First-principles data

Task: estimate the PBEsol result for monoclinic intermetallic Au₂NiSn in C2/m, #12 (at p = 0.5 GPa).
Answer: V/N 16.9 Å^3/atom

Task: estimate the LDA result for trigonal Sn₃Si₂C₃ in P3m1, #156.
Answer: V/N 15.9 Å^3/atom

Q: What does MACE-MPA-0 (machine-learned potential) give for trigonal WHf₂SiO₈ in P3m1, #156 (at p = 4 GPa)?
A: The V/N is 24.9 Å^3/atom.

Q: What does r2SCAN give for monoclinic ordered Sn₀.₁Ge₀.₈Si₀.₁ in Cm, #8?
A: The V/N is 23.6 Å^3/atom.

Q: What does WC give for cubic VFeSb?
A: The V/N is 15.7 Å^3/atom.

Task: estimate the PBE+U result for rhombohedral lithium copper manganese oxide (Li₂CuMn₃O₈) in R-3m, #166.
Answer: V/N 10.3 Å^3/atom

Task: estimate the PBE result for orthorhombic intermetallic RhCu₃ in Cmmm, #65 ((001) biaxial strain, ε = +1.5%).
Answer: V/N 12.8 Å^3/atom

Q: What does PET-OMat-S (machine-learned potential) give for hexagonal intermetallic LaNiAl in P-62m, #189?
A: The V/N is 20.3 Å^3/atom.

Task: estimate the MACE-MPA-0 (machine-learned potential) result for orthorhombic calcium magnesium hafnium germanide (CaMgHfGe₂) in Cmmm, #65 ((001) biaxial strain, ε = -1%).
Answer: V/N 20.7 Å^3/atom

Task: estimate the PET-OMat-S (machine-learned potential) result for layered perovskite La₂Ag₂Ti₃O₁₀ (at p = 5 GPa).
Answer: V/N 12.4 Å^3/atom
Experimentally, La2Ag2Ti3O10 (I4/mmm) at ambient pressure has a volume of 12.43 Å³/atom (diffraction).

Task: estimate the PBEsol result for trigonal intermetallic AuCuSn₂ in P-3m1, #164.
Answer: V/N 20.4 Å^3/atom

Task: estimate the SevenNet-l3i5 (machine-learned potential) result for monoclinic intermetallic RhCo₃ in P2₁/m, #11 ((100) biaxial strain, ε = -3%).
Answer: V/N 11.8 Å^3/atom

Task: estimate the LDA result for trigonal AgSbSe₂ in P3m1, #156 (at p = 2 GPa).
Answer: V/N 27.0 Å^3/atom

Q: What does PBE give for tetragonal intermetallic Fe₅Co₂PdNi₂ in P4/mmm, #123 (under uniaxial strain of +1.5% in the [001] direction)?
A: The V/N is 12.0 Å^3/atom.

Q: What does PBE give for wilkmanite (Ni₃Se₄) in C2/m, #12?
A: The V/N is 17.1 Å^3/atom.
Measurements on Ni3Se4 (C2/m) find a volume of 16.79 Å³/atom (diffraction).

Task: estimate the MEAM (force field) result for Mn2Co3Ni3 in P-4m2 (+1% uniaxial strain along [001]).
Answer: V/N 11.3 Å^3/atom

Task: estimate the SevenNet-l3i5 (machine-learned potential) result for cubic intermetallic Li₃Ag in Fm-3m, #225.
Answer: V/N 17.0 Å^3/atom

Q: What does SevenNet-l3i5 (machine-learned potential) give for Al3Ga2N3Sb2 in R3m?
A: The V/N is 17.0 Å^3/atom.

Task: estimate the SevenNet-0 (machine-learned potential) result for tetragonal HfGeO₄ in I4₁/a, #88 (under uniaxial strain of +2.25% in the [110] direction).
Answer: V/N 10.6 Å^3/atom
Measurements on unstrained HfGeO4 (I41/a) find a volume of 10.34 Å³/atom (diffraction).

Task: estimate the PBE result for tetragonal Cs₂AgBiIBr₅ in I4mm, #107 (at p = 6 GPa).
Answer: V/N 33.0 Å^3/atom

Q: What does PBE give for rhombohedral copper gallium oxide (CuGaO₂) in R3m, #160 (at p = 1.5 GPa)?
A: The V/N is 12.4 Å^3/atom.
In experiments on CuGaO2 (R-3m) at ambient pressure, the volume is 11.32 Å³/atom (diffraction).

Task: estimate the r2SCAN result for cubic lead thallium tantalum oxide (Pb₂TlTaO₆) in Fm-3m, #225.
Answer: V/N 14.4 Å^3/atom

Task: estimate the r2SCAN result for WO3 in P-421m (at 8 GPa).
Answer: V/N 13.5 Å^3/atom
In experiments on WO3 (P21/c) at ambient pressure, the volume is 13.22 Å³/atom (diffraction).

Task: estimate the SevenNet-l3i5 (machine-learned potential) result for LaAlO3 in P3m1.
Answer: V/N 13.8 Å^3/atom
Experimentally, LaAlO3 (Pm-3m) has a volume of 11.08 Å³/atom (diffraction).

Q: What does SevenNet-0 (machine-learned potential) give for orthorhombic intermetallic Mg₆LaPt in Amm2, #38 (at p = 1.5 GPa)?
A: The V/N is 22.5 Å^3/atom.

Task: estimate the r2SCAN result for tetragonal ordered TiGa₀.₅Al₀.₅ in P4/mmm, #123 ((001) biaxial strain, ε = +2.25%).
Answer: V/N 16.1 Å^3/atom

Task: estimate the PBEsol result for Heusler MnRh₂Ge in Fm-3m, #225.
Answer: V/N 13.6 Å^3/atom

Task: estimate the PET-OMat-S+D3(BJ) (machine-learned potential) result for trigonal In₂SSe₂ in P-3m1, #164.
Answer: V/N 24.4 Å^3/atom

Task: estimate the PET-OMAD-S (machine-learned potential) result for tetragonal Mg₃Cu₂O₄Cl₂ in I4/mmm, #139 (at p = 6 GPa).
Answer: V/N 11.6 Å^3/atom

Q: What does PBEsol give for NbNi2In in P4/mmm?
A: The V/N is 14.8 Å^3/atom.

Task: estimate the SevenNet-l3i5 (machine-learned potential) result for orthorhombic barium titanium oxide (Ba₄Ti₃O₁₀) in Cmce, #64 (under uniaxial strain of -2.25% in the [010] direction).
Answer: V/N 14.2 Å^3/atom

Task: estimate the PBEsol result for rhombohedral zinc tin oxide (ZnSnO₃) in R32, #155 (at p = 7.5 GPa).
Answer: V/N 11.0 Å^3/atom